First-principles data

crystal; symmetry; system; theory; remark; result; measured
3R-MoSe2; R3m; neutral Mo vacancy, 36-atom cell; rVV10; doubtful: the moment doesn't fit the electron count, so bands are partly filled on this k-mesh; "net spin magnetic moment per cell 2.109 μ_B; maximum site-projected spin moment 0.136 μ_B"; -
PbGeBr₂I₂; P2/m; two-dimensional structure, 1 layer; rVV10; -; EA 4.44 eV; -
Si₂C; Pm; -; DFT (PBEsol); -; "a 6.833 Å; b-axis length 2.832 Å; c-axis lattice parameter 8.432 Å; density ρ 2.891 g/cm^3; mean nearest-neighbor separation 1.899 Å; lattice angle β of the conventional cell 106.3 °"; -
rocksalt BaS; Fm-3m; (001) surface plane, 9.6 Å film; DFT (PBE); -; EA 2.02 eV; BaS (cubic, Fm-3m): electron affinity = 0.84 eV (800 K)
CrMnO₄; Cmmm; neutral Cr vacancy, 24-atom cell; DFT (PBEsol); -; "electronic DOS in a window of about ±0.4 eV centered on the Fermi energy 0.421 states/eV per atom; spin polarization around the Fermi energy -25.01 %; net spin magnetic moment per cell 7.88 μ_B; maximum site-projected spin moment 2.247 μ_B"; -
ordered PbZrSe₂.₅S₀.₅; Pm; -; rev-vdW-DF2; -; formation energy per atom -0.99 eV/atom; -
LaSb2; Cmce; (110) surface, 4.4 Å film; PET-OMat-S (machine-learned potential); -; E_surf 0.41 J/m²; -
bcc Fe; -; -; DFT-LDA; doubtful: the pseudopotential, basis or grid may have caused an error; total magnetic moment per atom 2.30 μB/atom; saturation moment per atom = 2.2 μB (bcc)
O1-CoO2; P-3m1; -; PBE+D3(BJ); -; "a 2.815 Å; c-axis lattice parameter 4.340 Å; density ρ 5.069 g/cm^3; mean nearest-neighbor separation 1.876 Å; mean interlayer distance 4.340 Å"; a = 2.82, c = 4.238 Å (X-ray powder diffraction)
rocksalt GaN; Fm-3m; -; GW (G₀W₀@PBE); -; theoretical band gap E_g 1.53 eV; GaN (2H, P63mc): band gap = 3.39 eV (300 K)
Si₂Ge₂H; -; two-dimensional structure, with Br for the outermost H; DFT (PBEsol); -; "mean nearest-neighbor separation 2.333 Å; vertical distance between the top and bottom atoms 15.03 Å; distance from a substituent to the closest unsubstituted atom of the slab 2.223 Å"; -
CoNiSi4; R-3m; Zn substituting for Si (4-fold site), 1 in 16; DFT (PBEsol); -; "a 3.781 Å; c-axis lattice parameter 18.54 Å; ⟨d⟩ from the doped site to its 4 NNs 2.385 Å; relative change in volume per atom 0.780 %"; -
AuCd-type MoIr; -; (100) surface plane, 6.7 Å film; PET-OMat-S (machine-learned potential); -; E_surf 2.46 J/m²; -
ordered Hf₀.₄Zr₀.₆N; C2/m; -; DFT (PBEsol); -; electronic DOS in a window of about ±0.4 eV centered on the Fermi energy 0.325 states/eV per atom; -
MoAl₅; R-3c; neutral Al vacancy (next to 9 Al and 3 Mo), 48-atom cell; r2SCAN+rVV10; -; electronic DOS in a window of about ±0.4 eV centered on the Fermi energy 0.190 states/eV per atom; -
Cd₃Se₂S; Imm2; -; DFT (PBE); -; "a 4.322 Å; b-axis length 12.97 Å; c-axis lattice parameter 6.109 Å; density ρ 5.112 g/cm^3; mean nearest-neighbor separation 2.611 Å; min. internuclear distance 2.573 Å"; -
BiInSb₂Te₆; Cm; two-dimensional structure, 2 layers; DFT-LDA; doubtful; EA 5.00 eV; -
LaYTa₂O₈; P2; -; DFT-LDA; doubtful: it includes the strain energy of another functional's geometry; formation energy per atom -3.64 eV/atom; -
ordered Ta₀.₅Nb₀.₅As₀.₅P₀.₅; Imm2; (010) surface plane, 6.8 Å film; PET-MAD-S 1.6 (machine-learned potential); -; E_surf 2.54 J/m²; -
ordered Sc₀.₇₅Al₀.₂₅N; P2₁/m; (010) surface plane, 4.6 Å film; DFT (PBEsol); -; EA 2.45 eV; -
naquite (FeSi); -; (001) surface plane, 8.8 Å film; DFT (PBEsol); doubtful; work function Φ 4.65 eV; -
Ti₄Ta₂NbMoC₈; Pm; -; r2SCAN meta-GGA; -; "average nearest-neighbor distance around Nb (CN = 6) 2.213 Å; average nearest-neighbor distance around Mo (CN = 6) 2.206 Å"; -
NbSnS₄; -; two-dimensional structure; DFT (PBE); -; work function Φ 5.74 eV; -
TiTaSi₂; P-6m2; substitutional Ga impurity at the Si site, 1 in 18; PET-OMAD-S (machine-learned potential); -; substitution energy 0.37 eV; -
ordered PbS₀.₅Se₀.₅; R-3m; neutral Pb antisite on the Se site, 52-atom cell; r2SCAN meta-GGA; doubtful: the moment doesn't fit the electron count, so bands are partly filled on this k-mesh; "net spin magnetic moment per cell 1 μ_B; maximum site-projected spin moment 0.206 μ_B"; -
BaSrPt2Sb6; C2; neutral Pt vacancy (site 2 of 2), 30-atom cell; DFT (PBE); -; electronic DOS in a window of about ±0.4 eV centered on the Fermi energy 0.438 states/eV per atom; -
1T-TiSSe; -; two-dimensional structure, 1 layer; rev-vdW-DF2; -; theoretical band gap E_g 0.00 eV; -
ordered ZnIn₀.₅Ga₀.₅AlO₄; C2/m; -; MACE-MPA-0+D3(BJ) (machine-learned potential); -; bulk modulus 175 GPa; -
ordered In₀.₂₅Ga₀.₂₅Al₀.₅N; I-4; (100) surface plane, 4.5 Å film; r2SCAN meta-GGA; -; E_surf 2.48 J/m²; -
Cu₂Al₃; P-3m1; (10-10) surface plane, 7.2 Å film; DFT (PBE); -; work function Φ 4.39 eV; -
hexagonal TiB₂; -; -; r2SCAN meta-GGA; -; "a 3.027 Å; c-axis lattice parameter 3.229 Å"; a = 3.028 Å (hexagonal)
rocksalt TiC; -; (001) surface plane, 12.9 Å film; DFT (PBE); -; electronic DOS in a window of about ±0.2 eV centered on the Fermi energy 0.131 states/eV per atom; -